Simulation summary

## AlScO₃ perovskite (Pnma)
GGA-PBEsol results
volume: 9.3 Å³/atom
experiment: volume 9.30 Å³/atom (diffraction)

## HgPtCl₆ (mercury platinum chloride) (C2/m), uniaxial strain ε = +3% along [001]
r2SCAN+D3(BJ) results
energy relative to the unstrained cell: 1.814 meV/atom
uniaxial stress, positive in tension: 0.773 GPa

## SrS3 (Aea2)
PET-OMAD-S (machine-learned potential) results
lowest optical phonon at the zone centre (negative if imaginary): 24.20 cm⁻¹

## GaInPAs (P3m1)
r²SCAN results
remark: without LO-TO splitting
highest zone-center phonon: 342 cm-1

## Ca3Cd2Cu2As4 (P-3m1)
GGA-PBEsol results
elastic constant C33: 84.42 GPa
elastic constant C44: 35.76 GPa
Poisson's ratio (Hill average): 0.239
longitudinal speed of sound in a polycrystal: 4.583 km/s
transverse speed of sound in a polycrystal: 2.683 km/s
elastic Debye temperature: 321.1 K

## RuNiGaMg intermetallic (Pmmm)
r2SCAN+rVV10 results
formation energy: -0.27 eV/atom

## MgPSe2Br (C2/m)
GGA-PBEsol results
formation energy: -0.70 eV/atom

## Mn₅Fe₃N₂ (manganese iron nitride) (I4/mmm)
MACE-MPA-0 (machine-learned potential) results
volume: 10.4 Å³/atom

## Cd6S3Se2Te (P31m)
GGA-PBEsol results
calculated band gap: 0.50 eV

## Bi₂O₂Te (I4/mmm), (110)-plane biaxial strain: -1.6%
GGA-PBEsol results
density of states within about 0.2 eV of the Fermi level: 0.051 states/eV per atom
energy relative to the unstrained cell: 5.113 meV/atom
mean in-plane stress, positive in tension: -2.676 GPa

## TiBa₂OS₃ (Immm), in the Ba₂HfOS₃ lattice
r²SCAN results
remark: doubtful: two programs disagree under PBEsol; without LO-TO splitting
highest zone-center phonon: 358 cm-1

## TiSiO₄ (Cmmm)
PET-OMAD-S (machine-learned potential) results
lowest optical phonon at the zone centre (negative if imaginary): 142.4 cm⁻¹
mean lattice thermal conductivity at 300 K: 25.93 W/(m K)
mean lattice thermal conductivity at 300 K with a single isotope of each element: 26.17 W/(m K)